We ran LDA on SrHOF [P63mc, no. 186] (remark: doubtful: it relaxed to a cell whose proportions differ from the given one's by over 8%) and found that its calculated smallest direct gap is 4.864 eV.
When rocksalt ZrN (shear strain of +1.5% between the [001] and [110] directions) is calculated with optB86b-vdW, the calculated band gap is 0.0 eV. Measurements on unstrained ZrN (Fm-3m) find a band gap of 0 eV (a metal, no gap).
When C6H5NO3 [P21/m, no. 11] (pressurized to 4 GPa) is calculated with rVV10, the mean electron mass is 1.54 electron masses.
When Ti4PdPtNi2Si4 [Pm, no. 6] is calculated with MACE-MPA-0 (machine-learned potential), the shear modulus (Hill average) is 58.53 GPa, the Young's modulus (Hill average) is 155.5 GPa, the Poisson's ratio (Hill average) is 0.328, the longitudinal speed of sound in a polycrystal is 6.008 km/s, the transverse speed of sound in a polycrystal is 3.039 km/s and the elastic Debye temperature is 404.4 K.
When ZrAgIn [P-62m, no. 189] is calculated with PET-MAD-S 1.6 (machine-learned potential), the shear modulus (Hill average) is 34.09 GPa, the Young's modulus (Hill average) is 91.27 GPa, the elastic constant C11 is 152.4 GPa, the elastic constant C12 is 58.13 GPa, the elastic constant C13 is 87.67 GPa and the elastic constant C33 is 94.32 GPa.
When OsIn2 [Fddd, no. 70] is calculated with PET-OMAD-S (machine-learned potential), the shear modulus (Hill average) is 46.54 GPa, the Young's modulus (Hill average) is 126.4 GPa, the Poisson's ratio (Hill average) is 0.358, the longitudinal speed of sound in a polycrystal is 4.048 km/s, the transverse speed of sound in a polycrystal is 1.902 km/s and the elastic Debye temperature is 242.9 K.
When MoFe2Pt3 [P4/mmm] is calculated with MACE-MPA-0 (machine-learned potential), the elastic constant C44 is 126.5 GPa, the Poisson's ratio (Hill average) is 0.296, the longitudinal speed of sound in a polycrystal is 4.986 km/s, the transverse speed of sound in a polycrystal is 2.683 km/s and the elastic Debye temperature is 365.5 K.
When LuGaO3 [C2/m, no. 12] is calculated with HSE06@PBE, the calculated band gap is 5.1 eV.